Simulation summary

Cs2TlTiCl6 (cesium thallium titanium chloride) (Fm-3m, no. 225), Zr substituting for Ti, 1 out of 4 by r2SCAN meta-GGA => a-axis length 11.03 Å, average nearest-neighbor distance at the 6-coordinate dopant site 2.463 Å, relative variation of the volume per atom 2.917 %
K4Na2AsBi (P-6m2, no. 187), Sn substituting for Bi, 1 out of 4 by r²SCAN0 => largest local magnetic moment (spin contribution) 0.521 μ_B
HfZr3N2 (Amm2), (010) surface, 3.8 Å film by HSE06 hybrid DFT => electronic density of states near the Fermi level (within about 0.2 eV) 0.653 states/eV per atom
Zr6N5 (zirconium nitride) (C2/m, no. 12), C substituting for N (site 1 of 3), 1 out of 15 by HSE06 hybrid DFT => ΔE_sub 1.13 eV
alpha-Ga2O3, (0001) surface plane, 6.7 Å thick by PBEsol+D3 => VBM depth below vacuum 6.97 eV
Pd-Ni-Al compound PdNi2Al3 (P4/mmm, no. 123), (101) surface plane, 13.8 Å thick by DFT (PBEsol) => surface energy γ 2.19 J m⁻²
Sr-Pd-Ag compound Sr2PdAg, thin film exposing the (110) face, thickness ≈ 13 Å, Li substituted for the outermost Ag by HSE06 hybrid DFT => calculated band gap Eg 0.00 eV
TiSi2 (P21/m) by r2SCAN meta-GGA => bulk elastic modulus 135 GPa; vs experiment: TiSi2 (Fddd): bulk modulus 148.9 GPa (single crystal, Hill average of Nakamura's measured elastic constants)